With r2SCAN, we obtain for Cd8S6TeSe [Pm] (on the lattice of Hg8S6TeSe) an onset of strong absorption (10 per μm) of 2.964 eV, a reflectance at 589 nm of 19.57 %, a refractive index at 589 nm of 2.548, an extinction coefficient at 589 nm of 0.289, a refractive index at 193 nm of 2.197 and an extinction coefficient at 193 nm of 1.480. Calculations on monoclinic Ag1 H4 Li3 Se4 [P2] with PBEsol yield a transverse speed of sound in a polycrystal of 1.256 km/s and an elastic Debye temperature of 161.5 K. Calculations on tetragonal Co1 Cu1 Pt4 Ru2 [P4/mmm] (biaxially strained by -0.5% in the (001) plane) with PET-OMat-S (machine-learned potential) yield an energy relative to the unstrained cell of 0.733 meV/atom and a mean in-plane stress, positive in tension of -1.679 GPa. Calculations on trigonal C2 N2 Nb3 Ru1 [P3m1] with PBEsol yield a density of states within about 0.2 eV of the Fermi level of 0.436 states/eV per atom. Calculations on rhombohedral Hf1 S6 Ta1 V1 [R3̄] (R3̄-ordered, unlike-pair fraction 0%) with rev-vdW-DF2 yield a net moment of 0.16 μB per atom. Calculations on YTaO4 [P-4m2] (at 5 GPa) with PBEsol yield a volume of 11.0 Å³ per atom. Experiment gives YTaO4 (P2/c) at ambient pressure a volume of 12.22 Å³/atom (diffraction). Calculations on Pt2Pd5 [C2/m] (-2% biaxial strain in the (001) plane) with r2SCAN yield a density of states within about 0.2 eV of the Fermi level of 1.748 states/eV per atom, an energy relative to the unstrained cell of 7.110 meV/atom and a mean in-plane stress, positive in tension of -3.956 GPa. Calculations on Fe3CoNi8 [Cmmm] (+0.5% biaxial strain in the (001) plane) with MEAM (force field) yield a volume of 11.3 Å³ per atom. Calculations on tetragonal In2 O6 Sr3 [I4/mmm] with AM05 (remark: doubtful: it includes the strain energy of another functional's geometry) yield an energy of formation of -2.16 eV per atom. Calculations on monoclinic Al2 In4 Y3 [C2/m] with MS0 (remark: doubtful) yield a density of states within about 0.2 eV of the Fermi level of 0.344 states/eV per atom. Calculations on Sr5Ga5Sn [P-6m2] with WC (remark: doubtful: it includes the strain energy of another functional's geometry) yield an energy of formation of -0.52 eV per atom. With GLLB-SC, we obtain for chalcopyrite CuAlTe₂ a computed smallest direct gap of 2.420 eV. When it is measured, the band gap is 2.06 eV (chalcopyrite, 300 K).